Task: estimate the PBE+D3(BJ) result for a 2D sheet of S3 Te1 W2 in Pmn21, No. 31 (number of layers: 4).
Answer: cleavage energy E_cl 0.71 J/m2

Task: estimate the r2SCAN result for a neutral O vacancy in CrOCl in Pmmn (24-atom cell, from the pure elements) (remark: doubtful: it includes the strain energy of another functional's geometry).
Answer: formation enthalpy 5.27 eV

As measured, bulk Li2O (Fm-3m) has a band gap of 8.0 eV (single crystal).
Task: estimate the HSE06@PBE result for the (1 1 0) facet of antifluorite Li2O (4.9 Å slab).
Answer: computed E_gap 4.42 eV

Q: What does LDA give for Pd1 Si1 W1 in P-62m, No. 189?
A: The ΔH_f is -0.25 eV/atom.

Task: estimate the MS2 result for Au substituting for Pd in Pd2Si in I4/mmm (under +1.5% of biaxial strain in the (001) plane, 1 in 16) (remark: doubtful: it includes the strain energy of another functional's geometry).
Answer: substitution energy E_sub 1.09 eV

Task: estimate the MS2 result for the (11-20) facet of Al1 Ga2 P3 in P3m1, No. 156 (3.8 Å slab) (remark: doubtful: it includes the strain energy of another functional's geometry).
Answer: surface energy σ 0.76 J/m2

Task: estimate the PBEsol result for the (10-10) facet of Au1 Cu1 Sn2 in P-3m1, No. 164 (3.7 Å slab).
Answer: surface energy σ 0.71 J/m2

Task: estimate the PBEsol result for Ge5Si7 in P3m1.
Answer: a-axis length 3.898 Å and lattice constant c 19.33 Å

In the lab, B1 N1 (cubic, F-43m) shows an electron affinity of -0.3 eV.
Q: What does HSE06 give for a 2D sheet of B1 N1 in P-6m2, No. 187 (number of layers: 2) (remark: doubtful)?
A: The electron affinity (EA) is 0.97 eV.

In experiments on HfNi2 (Fd-3m), the volume is 13.72 Å³/atom (diffraction).
Task: estimate the vdW-DF-C09 result for C15 HfNi2 in Fd-3m.
Answer: volume 13.2 Å^3/atom

In experiments on bulk Se1 Zn1 (F-43m), the band gap is 2.7 eV (bulk).
Task: estimate the PBE result for the (1 1 0) facet of Se1 Zn1 (4.1 Å slab).
Answer: computed E_gap 2.40 eV

Task: estimate the optB88-vdW result for Mo1 S4 V1 in Pmma, No. 51 (remark: doubtful).
Answer: electronic DOS in a window of about ±0.4 eV centered on the Fermi energy 0.473 states/eV per atom

Q: What does LDA give for the (0 1 0) facet of Li3 O6 Sb1 Zn2 in C2/m, No. 12 (13.4 Å slab)?
A: The computed E_gap is 2.53 eV.

Q: What does LDA give for the (110) surface of TiTaSi4 in F222 (6.2 Å film)?
A: The work function φ is 4.19 eV.

Task: estimate the r2SCAN result for the (1 1 0) facet of Ba1 Ca8 Sr1 in P4/m, No. 83 (12.4 Å slab).
Answer: work function φ 2.78 eV

In experiments on Al0.5In0.5N (alloy, wurtzite, P63mc), the optical gap is 2.56 eV (film, sputtered on sapphire, degenerate n-type 10^20-10^21 cm-3, Burstein-Moss shifted).
Q: What does HSE06 give for the (10-10) surface of InAlN2 in R-3m (5.4 Å film) (remark: doubtful: the step to a band edge, which was taken from another method's bands, may not hold here)?
A: The computed E_gap is 0.00 eV.

Task: estimate the r2SCAN result for the (10-10) facet of Au1 Mg5 in R32, No. 155 (7.7 Å slab).
Answer: electronic DOS in a window of about ±0.2 eV centered on the Fermi energy 0.442 states/eV per atom

Q: What does PBEsol give for Pb substituting for Al in wurtzite AlN in P63mc (under +1% of biaxial strain in the (0001) plane, 6.25% Pb)?
A: The a-axis length is 3.138 Å, the lattice constant c is 5.085 Å, the average nearest-neighbor distance at the 4-coordinate dopant site is 2.252 Å and the relative change in mean atomic volume is 2.533 %.

Task: estimate the PBE+D3(BJ) result for the (11-20) surface of Cd2Hg2SeTe3 in R3m (6.9 Å film).
Answer: IP 5.13 eV

Q: What does MACE-MPA-0 (machine-learned potential) give for Cl1 H1 K1 Na1 in I-4m2, No. 119 (remark: doubtful: the cell and its end members may not have kept one structure)?
A: The mixing energy relative to NaKCl2 and NaKH2 in the P4/mmm structure is 25.83 meV per atom.

Task: estimate the PET-OMAD-S (machine-learned potential) result for the (11-20) facet of Cd1 Pt2 Sn1 in P-6m2, No. 187 (8.3 Å slab).
Answer: surface energy σ 1.13 J/m2

Task: estimate the PET-MAD-S 1.6 (machine-learned potential) result for an I atom occupying a Te lattice site in Se2 Te2 Ti1 W1 in P-6m2, No. 187 (site fraction 1/8) (remark: doubtful: it includes the strain energy of another functional's geometry).
Answer: substitution energy E_sub 0.60 eV

Q: What does WC give for the (1 0 0) facet of As2 Ga1 In2 N1 in Imm2, No. 44 (7.8 Å slab)?
A: The electron affinity (EA) is 4.14 eV.

Task: estimate the PBE result for Al1 As1 In1 P1 in P3m1, No. 156.
Answer: volume 24.9 Å^3/atom